Calculated properties

SnGe2SiO8 (space group C2/m), -1.5% biaxial strain in the (001) plane by PBE0@PBE -> calculated minimum direct energy gap 5.163 eV
VC (space group P-6m2) by DFT (PBEsol) -> net spin moment 0.3 Bohr magnetons per atom
loellingite FeAs$_2$ by vdW-DF-cx+U -> cell volume per atom 15 Å³/atom [lab value: volume 15.24 Å³/atom (diffraction)]
KBaI3 (space group P4/mbm) by PBEsol+D3 (remark: doubtful: it includes the strain energy of another functional's geometry) -> formation energy per atom -1.9 eV atom⁻¹